Calculated properties

We ran DFT (PBE) on the scandium indium gallium oxide ScIn$_2$GaO$_6$ [R3, rhombohedral] and found that its volume per atom is 12.1 Å³/atom.
We ran DFT (PBE) on CaCd2As2 [P-3m1] (-1% biaxial strain in the (0001) plane) and found that its volume per atom is 24.5 Å³/atom. Experiment gives unstrained CaCd2As2 (P-3m1) a volume of 23.99 Å³/atom (diffraction).
When Al$_3$Ti$_2$ intermetallic [R$\bar{3}$m, rhombohedral] is calculated with r2SCAN meta-GGA, the volume per atom is 16.7 Å³/atom.
When TiTaAl$_4$ intermetallic [Amm2, orthorhombic] is calculated with DFT (PBE), the volume per atom is 16.1 Å³/atom.
We ran CHGNet 0.3.0 (machine-learned potential) on the hafnium titanium oxide HfTiO$_4$ [Pmmm, orthorhombic] and found that its volume per atom is 11.7 Å³/atom.
When Ge1 Si1 [Imm2, orthorhombic] is calculated with Tersoff (force field), the volume per atom is 21.3 Å³/atom.
When Nb [I4/mmm, tetragonal] is calculated with DFT-LDA, the volume per atom is 17.4 Å³/atom. In experiments on Nb (Im-3m), the volume is 18.56 Å³/atom (diffraction).
When Cd3 S2 Se1 [P3m1, trigonal] is calculated with MACE-MPA-0 (machine-learned potential), the volume per atom is 27.6 Å³/atom.
When the lutetium yttrium oxide LuYO$_3$ [P3m1, trigonal] ([11$\bar{2}$0] axis strained uniaxially by +1%) is calculated with DFT (PBE), the volume per atom is 13.4 Å³/atom.
We ran DFT-LDA on the barium zirconium titanium oxide Ba$_2$ZrTiO$_6$ [P4mm, tetragonal] and found that its volume per atom is 13.4 Å³/atom.
We ran rev-vdW-DF2 on S3 Se7 Sn5 [P3m1, trigonal] ((0001) biaxial strain, ε = +1.5%) and found that its volume per atom is 25.6 Å³/atom.
We ran MACE-MPA-0 (machine-learned potential) on Ge2 Si3 [R3m, rhombohedral] ((0001) biaxial strain, ε = +1.2%) and found that its volume per atom is 21.9 Å³/atom.
We ran PET-OMat-S (machine-learned potential) on As2 Ga4 P1 Sb1 [P1, triclinic] (ordered, space group P1, 80% unlike pairs) and found that its volume per atom is 24.5 Å³/atom.
When Ge1 O4 Si1 [C2, monoclinic] is calculated with SevenNet-l3i5 (machine-learned potential), the volume per atom is 16.3 Å³/atom.
When Pb2 S1 Te1 [R$\bar{3}$m, rhombohedral] is calculated with PW91, the volume per atom is 30.7 Å³/atom.
We ran DFT (PBEsol) on the tungsten molybdenum oxide W$_2$MoO$_9$ [P$\bar{3}$m1, trigonal] ((11$\bar{2}$0) biaxial strain, ε = +1.2%) and found that its volume per atom is 13.9 Å³/atom.
When AgIn intermetallic [P$\bar{3}$m1, trigonal] is calculated with DFT (PBE), the volume per atom is 22.2 Å³/atom.
When Ge4 Si3 Sn3 [Cm, monoclinic] ((100) biaxial strain, ε = -0.8%) is calculated with DFT (PBE), the volume per atom is 25.9 Å³/atom.
We ran DFT (PBEsol) on NbCo$_2$ intermetallic [Fd$\bar{3}$m, cubic] and found that its volume per atom is 12.2 Å³/atom. As measured, it has a volume of 12.95 Å³/atom (diffraction).
We ran vdW-DF on Hf1 S1 Se1 [P3m1, trigonal] ((0001) biaxial strain, ε = +1%) and found that its volume per atom is 26.2 Å³/atom.
When LiIn intermetallic [Pm$\bar{3}$m, cubic] is calculated with DFT (PBEsol), the volume per atom is 18.6 Å³/atom. Measurements on LiIn (Fd-3m) find a volume of 19.53 Å³/atom (diffraction).
We ran EAM (force field) on TiCu intermetallic [R$\bar{3}$m, rhombohedral] (remark: doubtful: it relaxed to a cell whose proportions differ from the given one's by over 8%) and found that its volume per atom is 15.0 Å³/atom. In experiments on TiCu (P4/mmm), the volume is 14.08 Å³/atom (diffraction).
When the calcium lead titanium oxide Ca$_2$PbTiO$_6$ [I4/m, tetragonal] is calculated with PET-OMat-S (machine-learned potential), the volume per atom is 12.9 Å³/atom.
When FeVO2F4 [P31] is calculated with PBE+U, the volume per atom is 13.6 Å³/atom.
When InGaO3 [R32] (-1.2% biaxial strain in the (0001) plane) is calculated with PET-OMat-S (machine-learned potential), the volume per atom is 11.5 Å³/atom. When unstrained InGaO3 (P63/mmc) is measured, the volume is 11.42 Å³/atom (diffraction).
When the copper niobium oxide CuNbO$_3$ [R$\bar{3}$c, rhombohedral] ([1$\bar{1}$00] axis strained uniaxially by -1.2%) is calculated with PET-OMat-S (machine-learned potential), the volume per atom is 11.4 Å³/atom. In the lab, unstrained CuNbO3 (C2/m) shows a volume of 13.54 Å³/atom (diffraction).
We ran DFT (PBEsol) on the magnesium aluminum titanium oxide MgAl$_2$TiO$_6$ [P4/mmm, tetragonal] and found that its volume per atom is 9.3 Å³/atom.
We ran DFT (PBEsol) on the tantalum niobium silicide TaNbSi$_2$ [R$\bar{3}$m, rhombohedral] (at 10 gigapascals) and found that its volume per atom is 15.7 Å³/atom.
We ran PET-MAD-S 1.6 (machine-learned potential) on CdZn3S2Te2 [Cmm2] (-2% biaxial strain in the (010) plane) and found that its volume per atom is 24.7 Å³/atom.
We ran DFT (PBE) on the barium aluminum tantalum oxide Ba$_2$AlTaO$_6$ [Fm$\bar{3}$m, cubic] and found that its volume per atom is 13.0 Å³/atom.
When Sn2GeSi5 [R3m] (+2% biaxial strain in the (100) plane) is calculated with GFN1-xTB (tight binding), the volume per atom is 25.1 Å³/atom.
We ran r2SCAN+D4 on demicheleite-(I) (BiSI) ([010] axis strained uniaxially by +3%) and found that its volume per atom is 31.7 Å³/atom. In the lab, unstrained BiSI (Pnma) shows a volume of 29.62 Å³/atom (diffraction).